Simulation summary

* Ga2AlN3 in I-4m2: r2SCAN volume 11 Å³/atom
* Sr2Nd2Mn3O10 in I4/mmm: PBE+U volume 13 Å³/atom
* AlBNP in P3m1: r2SCAN volume 11 Å³/atom
* wurtzite ZnTe in P63mc: PBE volume 30 Å³/atom [experimental value: volume = 27.59 Å³/atom (diffraction)]
* InGaN2 in P63mc, under 8 GPa: SevenNet-0 (machine-learned potential) volume 12 Å³/atom
* zinc sulfide in P63mc, (0001) plane strained biaxially by +1.6%: Stillinger-Weber (force field) volume 20 Å³/atom [experimental value: unstrained ZnS (16-layer polytype, P63mc): volume = 19.78 Å³/atom (diffraction)]
* MgSnO2 in R-3m: PET-OMat-S (machine-learned potential) volume 13 Å³/atom
* W4Re in R-3m: rev-vdW-DF2 volume 16 Å³/atom
* GST124 in I-4m2, under 2 GPa: MACE-MPA-0 (machine-learned potential) volume 31 Å³/atom
* CoRu2 in P-3m1: MACE-MPA-0 (machine-learned potential) volume 13 Å³/atom
* Zr2Cd in I4/mmm: r2SCAN volume 22 Å³/atom
* Pb5Sn5S6Te4 in Cm: PET-OMAD-S (machine-learned potential) volume 28 Å³/atom
* L12 MnZn3 in Pm-3m: PBE (remark: not the ground state) volume 14 Å³/atom [experimental value: volume = 14.38 Å³/atom (diffraction)]
* chalcopyrite zinc silicon arsenide, (001) plane strained biaxially by -1%: PBEsol volume 21 Å³/atom
* HfZrSiGe in Pmma: PBE volume 19 Å³/atom
* NaScPBr in R3m: r2SCAN volume 23 Å³/atom
* Al3NP2 in P3m1, (0001) plane strained biaxially by +3%: PBE volume 18 Å³/atom
* Na2SnWO6 in R-3: PET-OMAD-S (machine-learned potential) volume 12 Å³/atom
* NaYBi in I4/mmm, (001) plane strained biaxially by -4.5%: revPBE volume 28 Å³/atom
* NbWTi2O8 in Pm: r2SCAN volume 11 Å³/atom
* Cd2Sn2Se3S in I4/mmm, under 1 GPa: PET-MAD-S 1.6 (machine-learned potential) volume 24 Å³/atom
* CdZnPbO4 in Pmma: MACE-MPA-0+D3(BJ) (machine-learned potential) volume 14 Å³/atom
* MoSSe in Cm: GFN1-xTB (tight binding) (remark: doubtful: it relaxed to a cell whose proportions differ from the given one's by over 8%) volume 19 Å³/atom
* LaNiHgSi in Cmmm, +2% biaxial strain in the (001) plane: PET-OMat-S (machine-learned potential) volume 21 Å³/atom
* Si2CGe in P3m1: LAK volume 16 Å³/atom
* GeSi3O8 in C2, under 9 GPa: SevenNet-l3i5 (machine-learned potential) volume 12 Å³/atom
* scandium tantalate in P-4m2: PBEsol volume 10 Å³/atom
* Pb3P2As4Cl4 in P3m1, under 6 GPa: rev-vdW-DF2 volume 23 Å³/atom
* SnSi2CGe2 in Cm: LDA volume 18 Å³/atom
* HZO in Cmmm, (001) plane strained biaxially by +1.5%: PBE volume 13 Å³/atom
* G-phase Sc6Ni7Al16: PBE volume 15 Å³/atom
* CdCrO2 in P4/mmm: rev-vdW-DF2 (remark: not the ground state) volume 12 Å³/atom